DFT results

At the PBE level, Cd2InN (cadmium indium nitride) (Cmcm) (cell parameters taken from Zn2InN) shows a nearest-neighbor distance averaged over all atoms of 2.285 Å and a mean distance d_avg of the 2 nearest atoms from the Cd site of 2.129 Å.

At the PET-OMAD-S (machine-learned potential) level, GaBAs2 (R3m) (on the lattice of GaBP2) (remark: without LO-TO splitting) shows an ω_max(Γ) of 720 1/cm.

According to r2SCAN, lonsdaleite germanium (remark: doubtful: the gap is so narrow that the bands may be crossed or inverted) has a calculated direct band gap of 0.088 eV.

According to PBE, Mo3Co3B (molybdenum cobalt boride) (Fd-3m) has a calculated E_g sampled on the k-grid (possibly larger than the full-zone gap, set to 0 when less than 0.1 eV) of 0.00 eV.

Experimentally, LuGaO3 (phase not stated) has a density of 8.8 g/cm³. According to PBEsol, LuGaO3 (lutetium gallium oxide) (P6_3/mmc) has a cell parameter a of 3.418 Å, a lattice parameter c of 11.56 Å, a ρ_calc of 8.310 g/cm3, a nearest-neighbor distance averaged over all atoms of 1.980 Å, a shortest center-to-vertex distance in the O coordination polyhedron of 1.907 Å and a first-shell O bond distance (max.) of 1.973 Å.

According to PBE+D3(BJ), Al8SeS7 (P3m1) (at 0.5 GPa) has a cell parameter a of 3.560 Å, a lattice parameter c of 31.33 Å, a ρ_calc of 2.507 g/cm3, a nearest-neighbor distance averaged over all atoms of 2.327 Å and a mean distance d_avg of the 4 nearest atoms from the Al site of 2.387 Å.

According to LDA, the Mn-Co compound MnCo2 (P-3m1) (at a pressure of 7.5 GPa) has a cell parameter a of 2.376 Å, a lattice parameter c of 5.839 Å, a ρ_calc of 10.05 g/cm3, a nearest-neighbor distance averaged over all atoms of 2.364 Å, a shortest center-to-vertex distance in the Mn coordination polyhedron of 2.364 Å and a first-shell Mn bond distance (max.) of 2.376 Å.

At the rSCAN level, tungsten triselenide (Pm-3m) shows a cell volume per atom of 29 Å3/atom.

At the r2SCAN level, Sr2HfNbO6 (strontium hafnium niobium oxide) (I4/m) (-0.75% biaxial strain parallel to (100)) shows a lattice parameter c of 8.136 Å, a ρ_calc of 6.804 g/cm3, a nearest-neighbor distance averaged over all atoms of 2.147 Å, a shortest center-to-vertex distance in the Hf coordination polyhedron of 2.052 Å, a first-shell Hf bond distance (max.) of 2.066 Å and a (100) out-of-plane strain of 0.635 %.

At the SCAN level, delta-titanium(III) nitride shows a D(E) averaged from about 0.2 eV below to about 0.2 eV above E_F of 0.404 states/eV per atom and a mean Fermi speed of 7.382 10⁵ m/s.

At the r2SCAN level, GaAlAs2 (gallium aluminum arsenide) (P3m1) shows a Debye temperature Θ_D from the average sound velocity of 369.8 K.

According to r2SCAN, Fe3Co2Ni (P4/mmm) has a magnetic moment per atom of 2.2 Bohr magnetons per atom.

Experiment gives BiSb (R-3m) a density of 8.392 g/cm³ (284.15 K, specific gravity of Bi-Sb alloy). According to r2SCAN, bismuth antimonide (P4/mmm) (initially P4/mmm) has a cell parameter a of 4.500 Å, a lattice parameter c of 3.174 Å, a ρ_calc of 8.544 g/cm3, a nearest-neighbor distance averaged over all atoms of 3.174 Å and a shortest distance between bismuth and a neighbouring atom of 3.174 Å.

At the PBE level, CrMoO6 (chromium molybdenum oxide) (P4/n) (remark: doubtful) shows a cell volume per atom of 15 Å3/atom.

At the WC level, thallium nickelate (R3c) shows a magnetic moment per atom of 0.1 Bohr magnetons per atom.

At the WC level, Hf3PtS8 (hafnium platinum sulfide) (P2/m) shows an electron effective mass m* of 0.68 m_e.

At the PBE level, Ir2GeSi (Pmn2_1) shows a D(E) averaged from about 0.2 eV below to about 0.2 eV above E_F of 0.507 states/eV per atom.

Experiment gives AlP (F-43m) a band gap of 2.45 eV (300 K). At the AM05 level, zinc-blende aluminum monophosphide shows a calculated energy gap of 1.5 eV.

According to revPBE+D3(BJ), GaAlB2N4 (P3m1) (at a pressure of 4 GPa) has a calculated energy gap of 0.0 eV.

According to PBE, Bi4AsO4Br (C2/m) (-2% uniaxial strain along [100]) has a first-shell Br bond distance (max.) of 4.188 Å and an average lateral strain of 0.421 %.

When Zr3Cu4Si2 (P-62m) is measured, the volume is 15.55 Å³/atom (diffraction). At the PBEsol level, Zr3Cu4Si2 (P-62m) shows a cell volume per atom of 15 Å3/atom.

At the r2SCAN level, the Li-Ag-Sn compound Li3Ag3Sn2 (R3m) (under uniaxial strain of +1% in the [1-100] direction) shows a lattice parameter c of 22.79 Å, a ρ_calc of 6.802 g/cm3, a nearest-neighbor distance averaged over all atoms of 2.812 Å, a shortest center-to-vertex distance in the Sn coordination polyhedron of 2.798 Å, a first-shell Sn bond distance (max.) of 3.405 Å and an average lateral strain of -0.544 %.

At the PET-MAD-S 1.6 (machine-learned potential) level, Ti2VCN2 (C2) (C2-ordered) shows a polycrystalline shear wave velocity of 5.344 km s⁻¹ and a Debye temperature Θ_D from the average sound velocity of 836.0 K.

According to PBEsol, CoAuSn8 (C222) (remark: doubtful: it includes the strain energy of another functional's geometry) has a heat of formation of -0.1 eV per atom.